Q: What does MACE-MPA-0 (machine-learned potential) give for monoclinic Mg<sub>3</sub>SeTe<sub>3</sub>Zn (No. 8) (remark: without LO-TO splitting)?
A: The highest Γ-point phonon frequency is 266 1/cm.

Q: What does PBEsol give for In6P3As2Sb (Pmm2)?
A: The heat of formation is -0.16 eV atom⁻¹.

Q: What does HSE06 give for tetragonal cesium zinc fluoride Cs<sub>2</sub>ZnF<sub>5</sub> (No. 123) (remark: doubtful: the average over energy may be far from the value at the Fermi level itself, and can even change the other way)?
A: The electronic DOS in a window of about ±0.2 eV centered on the Fermi energy is 0.674 states/eV per atom.

Task: estimate the Hartree-Fock result for PdSiS3 (C2/m) (-1.5% uniaxial strain along [010]).
Answer: computed minimum direct energy gap 9.943 eV

Task: estimate the HSE06 result for monoclinic AsB<sub>3</sub>PSb (No. 8).
Answer: computed minimum direct energy gap 1.714 eV

Q: What does HSE06+D3(BJ) give for rhombohedral BrNTi (No. 166) (-1% uniaxial strain along [11-20]) (remark: without LO-TO splitting)?
A: The highest Γ-point phonon frequency is 678 1/cm.

Q: What does HSE06 give for Mg2STe (R3m) (+4.5% biaxial strain in the (0001) plane)?
A: The computed minimum direct energy gap is 2.477 eV.

Task: estimate the r2SCAN result for hexagonal Pt (No. 194).
Answer: electronic DOS in a window of about ±0.2 eV centered on the Fermi energy 1.663 states/eV per atom, average v<sub>F</sub> 3.555 10⁵ m/s and total energy with respect to the face-centered cubic phase 31.49 meV atom⁻¹

Q: What does PET-OMat-S (machine-learned potential) give for Nb4Rh4Sn3Sb (P-43m) (+0.5% biaxial strain in the (111) plane)?
A: The V/N is 20.0 Å³/atom.

Q: What does PET-OMAD-S (machine-learned potential) give for orthorhombic W-Mo compound W<sub>3</sub>Mo (No. 65)?
A: The V/N is 15.6 Å³/atom.

Task: estimate the PBEsol+D4 result for rhombohedral cesium potassium hydride CsKH<sub>2</sub> (No. 160).
Answer: elastic modulus C<sub>13</sub> 4.83 GPa, elastic modulus C<sub>33</sub> 33.09 GPa, elastic modulus C<sub>44</sub> 8.30 GPa, ν<sub>VRH</sub> 0.227, isotropic aggregate V<sub>P</sub> 2.889 km/s and transverse sound velocity v<sub>t</sub> of the polycrystalline aggregate 1.717 km/s

Task: estimate the mTASK result for GeSi3O8 (C2/m).
Answer: computed minimum direct energy gap 6.129 eV

Q: What does EV93 give for tetragonal aluminum tin telluride Al<sub>2</sub>SnTe (No. 122)?
A: The computed minimum direct energy gap is 1.379 eV.

Q: What does HSE06 give for hexagonal barium calcium arsenide BaCaAs<sub>2</sub> (No. 187) (+2% uniaxial strain along [1-100])?
A: The computed minimum direct energy gap is 1.128 eV, the strain energy per atom is 2.396 meV atom⁻¹ and the uniaxial stress σ (positive in tension) is 1.230 GPa.

Task: estimate the HLE17 result for trigonal scandium potassium telluride ScKTe<sub>2</sub> (No. 164) (on the lattice of ScAgTe2).
Answer: computed bandgap 0.99 eV

Task: estimate the r²SCAN+rVV10 result for rock-salt CaTe (No. 225) (at 1.5 GPa).
Answer: V/N 31.1 Å³/atom
Experiment gives CaTe (Fm-3m) at ambient pressure a volume of 31.93 Å³/atom (diffraction).

Task: estimate the optB88-vdW result for orthorhombic calcium gold bismuth arsenide Ca<sub>4</sub>Au<sub>4</sub>Bi<sub>3</sub>As (No. 44).
Answer: electronic DOS in a window of about ±0.4 eV centered on the Fermi energy 0.219 states/eV per atom

Task: estimate the PBEsol+D3(BJ)-ATM result for monoclinic sodium lithium arsenide Na<sub>2</sub>LiAs<sub>9</sub> (No. 12).
Answer: lowest ω<sub>opt</sub>(Γ) (< 0 if imaginary) -81.43 1/cm

Q: What does LDA give for TaAu (P4/nmm)?
A: The heat of formation is -0.10 eV atom⁻¹.

Q: What does PET-MAD-S 1.6 (machine-learned potential) give for monoclinic potassium lead bromide K<sub>2</sub>PbBr<sub>4</sub> (No. 12)?
A: The bulk elastic modulus is 15 GPa.

Task: estimate the r2SCAN result for rhombohedral Mg<sub>3</sub>S<sub>3</sub>Se<sub>2</sub>Zn<sub>2</sub> (No. 160) (at 3 GPa).
Answer: V/N 21.8 Å³/atom

Q: What does PBEsol give for cubic Mn-Cu compound Mn<sub>3</sub>Cu (No. 221)?
A: The V/N is 10.6 Å³/atom.

Q: What does PBEsol give for trigonal AsGaInP (No. 156)?
A: The G<sub>VRH</sub> is 35.90 GPa, the Young's modulus (Voigt–Reuss–Hill average) is 91.38 GPa, the elastic modulus C<sub>11</sub> is 118.0 GPa, the elastic modulus C<sub>12</sub> is 45.85 GPa and the elastic modulus C<sub>13</sub> is 33.03 GPa.

Q: What does MACE-MPA-0 (machine-learned potential) give for orthorhombic manganese palladium platinum oxide MnPd<sub>2</sub>PtO<sub>6</sub> (No. 65) (+1.5% biaxial strain in the (001) plane, other dimensions held)?
A: The lowest ω<sub>opt</sub>(Γ) (< 0 if imaginary) is 109.1 1/cm.